Calculated properties

orthorhombic WTe2, 2D sheet, 2 ML
functional: PBE+D3(BJ)
work function Φ: 4.36 eV
observed: WTe2 (Pmn21): work function = 4.9 eV ((001) face, laser ARPES)

Pd4S (0 0 1) surface in P-42_1c, #114, thickness t = 8.3 Å
functional: DFT-r2SCAN
work function Φ: 4.73 eV

SnGe4C (11-20) surface in P3m1, #156, thickness t = 5.8 Å
functional: DFT-PBEsol
work function Φ: 4.29 eV

ZnCu4 (1 1 0) surface in I4/m, #87, thickness t = 12.3 Å
functional: rSCAN
work function Φ: 4.40 eV

CdCrTe2 in R3m, (010) surface, 8.9 Å film
functional: DFT-PBEsol
work function Φ: 4.67 eV

WN (10-10) surface in P6_3mc, #186, thickness t = 10.1 Å
functional: DFT (LDA)
work function Φ: 5.24 eV
observed: WN (phase not stated): work function = 5 eV

CoFe, (001) film, about 8 Å thick ({110} on the underlying cubic axes), with Mn for the outermost Fe
functional: DFT-PBEsol
work function Φ: 4.82 eV

Al2Ni3Ti (11-20) surface in P-3m1, #164, thickness t = 8.2 Å
functional: DFT-PBEsol
work function Φ: 4.57 eV

rock-salt ScN (0 0 1) surface, thickness t = 13.6 Å
functional: DFT-PBE
work function Φ: 3.56 eV

Zn2HfBa (1 1 0) surface in P4/mmm, #123, thickness t = 9.9 Å
functional: DFT-PBE
work function Φ: 2.51 eV

CoRuSi2 (1 0 0) surface in P2_1, #4, thickness t = 4.6 Å
functional: DFT-PBE
work function Φ: 4.59 eV

AlCu2Ag2 (11-20) surface in R3m, #160, thickness t = 7.0 Å
functional: DFT-PBE
work function Φ: 4.25 eV

SnBi, (001) film, about 10 Å thick
functional: DFT-PBEsol
work function Φ: 4.07 eV

VTiSi4 (0 1 0) surface in Amm2, #38, thickness t = 3.5 Å
functional: DFT-PBE
work function Φ: 4.58 eV

WNbSe4 in Pmmn, #59, 2D sheet, 1 layer thick
functional: PBE+D3(BJ)
work function Φ: 5.32 eV

NiCoSi4 (1 0 0) surface in C2/m, #12, thickness t = 12.3 Å
functional: r²SCAN+rVV10
work function Φ: 5.08 eV

Sn4Ni3 (1 1 0) surface in C2/m, #12, thickness t = 7.8 Å
functional: DFT-PBE
work function Φ: 4.43 eV

Ta2VC3 in Immm, (001) surface, 9.3 Å film
functional: DFT-PBE
work function Φ: 3.86 eV

VSnSe4 in C2/m, sheet, 2 layers
functional: r²SCAN+rVV10
remark: doubtful
work function Φ: 5.77 eV

MoN (1 1 0) surface in I4/mmm, #139, thickness t = 4.0 Å
functional: DFT-PBEsol
work function Φ: 3.68 eV
observed: MoN (phase not stated): work function = 5.33 eV (capacitor top electrode material)

AlCrMo (1 1 0) surface in I4mm, #107, thickness t = 10.8 Å
functional: DFT-PBE
remark: doubtful
work function Φ: 4.89 eV

Ni5Pd2 (1 0 0) surface in C2/m, #12, thickness t = 8.3 Å
functional: DFT (LDA)
work function Φ: 5.19 eV

Cu, (001) film, about 11 Å thick, with Pt for the outermost Cu
functional: DFT-PBE
work function Φ: 5.63 eV

NiGe (11-20) surface in R-3m, #166, thickness t = 8.4 Å
functional: DFT-PBEsol
work function Φ: 4.65 eV

ZnAgCa (0 0 1) surface in C2/m, #12, thickness t = 21.1 Å
functional: optB88-vdW
work function Φ: 2.31 eV

SnNbSeS3 in Pm, #6, 2D sheet, 1 layer thick
functional: rVV10
work function Φ: 5.59 eV

theta-CuAl2 (1 0 1) surface in I4/mcm, #140, thickness t = 3.8 Å
functional: WC
work function Φ: 4.49 eV

PdCo (11-20) surface in R-3m, #166, thickness t = 6.7 Å
functional: DFT-PBE
work function Φ: 4.48 eV

Cu5Ni2 (1 0 0) surface in C2/m, #12, thickness t = 4.0 Å
functional: DFT-PBE
work function Φ: 4.58 eV

WZrC2, film, in (11-20) orientation,, thickness ≈ 9 Å, indices referred to the ordered cell, Mo substituted for the outermost W
functional: PW91
work function Φ: 3.71 eV

RuTiO4 (0 1 0) surface in Cmmm, #65, thickness t = 9.9 Å
functional: DFT-PBEsol
work function Φ: 5.51 eV

IrPtGe2 in Pmn21, (100) surface, 3.7 Å film
functional: DFT (LDA)
work function Φ: 4.99 eV